{"compound": "Na2LiClBr2", "space_group": "P3m1", "system": "-1% biaxial strain in the (0001) plane", "method": "PBE", "average volume per atom [Å³/atom]": 24}
{"compound": "rhombohedral KCsCl2", "space_group": "R-3m, #166", "system": "under 2 GPa", "method": "PBE", "average volume per atom [Å³/atom]": 34}
{"compound": "hexagonal MgB2", "observed": "volume = 9.68 Å³/atom (diffraction)", "method": "PBE+U", "average volume per atom [Å³/atom]": 10}
{"compound": "ilmenite-type ZnSiO3", "system": "uniaxial strain ∥ [1-100]: +1.5%", "observed": "unstrained ZnSiO3 (C2/c): volume = 11.05 Å³/atom (diffraction)", "method": "MACE-MPA-0 (machine-learned potential)", "average volume per atom [Å³/atom]": 9}
{"compound": "rhombohedral SnCu2Ir", "space_group": "R3m, #160", "system": "under 2.5 GPa", "method": "PBEsol", "average volume per atom [Å³/atom]": 14}
{"compound": "Ru4RhCoAl6", "space_group": "P4mm", "system": "+2.25% biaxial strain in the (001) plane", "method": "PBEsol", "average volume per atom [Å³/atom]": 13}
{"compound": "Y2Re4SiGeC2", "space_group": "Amm2", "system": "at 6 GPa", "method": "PET-OMAD-S (machine-learned potential)", "average volume per atom [Å³/atom]": 15}
{"compound": "monoclinic Al3Y2BN6", "space_group": "Cm, #8", "system": "under 6 GPa", "method": "PBE", "average volume per atom [Å³/atom]": 12}
{"compound": "TiO2-II", "system": "uniaxial strain ∥ [001]: -0.5%", "observed": "unstrained TiO2 (P42/mnm): volume = 10.41 Å³/atom (diffraction)", "method": "LDA", "average volume per atom [Å³/atom]": 10}
{"compound": "rock-salt VN", "observed": "volume = 8.82 Å³/atom (293 K, diffraction)", "method": "PBE", "average volume per atom [Å³/atom]": 9}
{"compound": "Ba2WTeO8", "space_group": "I-4", "method": "LAK", "average volume per atom [Å³/atom]": 17}
{"compound": "orthorhombic NiBaGe", "space_group": "Pnma, #62", "observed": "volume = 25.03 Å³/atom (293 K, diffraction)", "method": "PBE", "average volume per atom [Å³/atom]": 25}
{"compound": "monoclinic GeSn2N4", "space_group": "P21/m, #11", "system": "uniaxial strain ∥ [001]: +2%", "method": "r2SCAN", "average volume per atom [Å³/atom]": 15}
{"compound": "Ba2ZrTiO6", "space_group": "Fm-3m", "method": "r2SCAN", "average volume per atom [Å³/atom]": 14}
{"compound": "MoB", "space_group": "I41/amd", "system": "+3% uniaxial strain along [100]", "observed": "unstrained MoB (I41/amd): volume = 10.23 Å³/atom (diffraction)", "method": "PBEsol", "average volume per atom [Å³/atom]": 10}
{"compound": "orthorhombic Al4Tb", "space_group": "Imma, #74", "method": "PBEsol", "average volume per atom [Å³/atom]": 18}
{"compound": "HfZrSi2O8", "space_group": "I-4m2", "system": "+3% biaxial strain in the (001) plane", "method": "LDA", "average volume per atom [Å³/atom]": 11}
{"compound": "HfSnS4", "space_group": "Cmmm", "method": "CHGNet 0.3.0 (machine-learned potential)", "average volume per atom [Å³/atom]": 23}
{"compound": "orthorhombic Zn3CS", "space_group": "Pmmm, #47", "method": "MACE-MPA-0 (machine-learned potential)", "remark": "doubtful: it relaxed to a cell whose proportions differ from the given one's by over 8%", "average volume per atom [Å³/atom]": 16}
{"compound": "CsCl-type AuCs", "observed": "volume = 38.60 Å³/atom (293 K, diffraction)", "method": "PET-OMat-S (machine-learned potential)", "average volume per atom [Å³/atom]": 42}
{"compound": "LiFePO4", "space_group": "Pnma", "observed": "volume = 10.40 Å³/atom (293 K, diffraction)", "method": "PET-OMat-S (machine-learned potential)", "remark": "not the ground state", "average volume per atom [Å³/atom]": 11}
{"compound": "ScAlN2", "space_group": "P3m1", "system": "+1.5% biaxial strain in the (0001) plane", "method": "PET-OMAD-S (machine-learned potential)", "average volume per atom [Å³/atom]": 12}
{"compound": "CsCl-type CdAg", "observed": "volume = 18.46 Å³/atom (diffraction)", "method": "PBE+D3", "average volume per atom [Å³/atom]": 19}
{"compound": "orthorhombic NbCr4N5", "space_group": "Immm, #71", "method": "PET-OMat-S (machine-learned potential)", "average volume per atom [Å³/atom]": 9}
{"compound": "rhombohedral In2S3", "space_group": "R-3m, #166", "observed": "In2S3 (R-3c): volume = 21.83 Å³/atom (diffraction)", "method": "LDA", "average volume per atom [Å³/atom]": 21}
{"compound": "hexagonal SiGe", "space_group": "P63/mmc, #194", "method": "r2SCAN", "average volume per atom [Å³/atom]": 18}
{"compound": "monoclinic GeSiO4", "space_group": "P21/c, #14", "system": "uniaxial strain ∥ [001]: +2%", "method": "PBE", "average volume per atom [Å³/atom]": 9}
{"compound": "TiTa2W3", "space_group": "P2/m", "system": "+2.4% biaxial strain in the (100) plane", "method": "PET-MAD-S 1.6 (machine-learned potential)", "average volume per atom [Å³/atom]": 17}
{"compound": "monoclinic Cu5In3O4", "space_group": "Pm, #6", "system": "under 6 GPa", "method": "PET-MAD-S 1.6 (machine-learned potential)", "average volume per atom [Å³/atom]": 14}
{"compound": "MgHg2Zn5Te8", "space_group": "P3m1", "method": "PBE", "average volume per atom [Å³/atom]": 32}
{"compound": "trigonal GeBiSb3Se7", "space_group": "P3m1, #156", "method": "rev-vdW-DF2", "average volume per atom [Å³/atom]": 27}
{"compound": "hexagonal PtSi", "space_group": "P63/mmc, #194", "observed": "PtSi (Pnma): volume = 14.95 Å³/atom (diffraction)", "method": "PET-OMAD-S (machine-learned potential)", "average volume per atom [Å³/atom]": 16}